Benchmark for gamma-eucryptite (LiAlSiO4)

Volume
- calculated, DFT-r2SCAN: 11.51 Å³/atom
- experiment: 11.67 Å³/atom (diffraction)